According to GGA-PBEsol, rutile-type ZrO2 in P42/mnm (at 8 GPa) (remark: without LO-TO splitting) has a maximum zone-center phonon frequency (no LO-TO splitting) of 810 cm-1. When ZrO2 (monoclinic, P21/c) at ambient pressure is measured, the highest zone-centre phonon is 753 cm⁻¹ (powder, Raman spectroscopy).
According to Stillinger-Weber (force field), Cd2Hg2ZnSe5 in Cm has a mean atomic volume of 26.8 Å3/atom.
According to r2SCAN+D3(BJ), TiPt2S2Se4 in P3m1 ((0001) biaxial strain, ε = -0.5%) has a strain perpendicular to the (0001) plane of 0.799 %.
According to r²SCAN, MgLaGe2 in P4/mmm (keeping the MgLaSn2 lattice) has an electronic density of states near the Fermi level (within about 0.2 eV) of 0.528 states/eV per atom and a mean carrier speed at the Fermi energy of 7.111 10⁵ m/s.
According to SOGGA11-X, GaBAs2 in R3m has a computed Eg^dir of 2.765 eV.
At the r²SCAN level, Mg2Nb2Ti in I4/mmm (keeping the Mg2Hf2Ti lattice) (remark: without LO-TO splitting) shows a maximum zone-center phonon frequency (no LO-TO splitting) of 252 cm-1.
At the HSE level, Cs2KRbAu2P2 in Pm shows a computed bandgap energy of 1.38 eV.
According to vdW-DF2, ordered Mg0.5Zn0.5Zr in P4mm has a formation energy per atom of -0.12 eV per atom.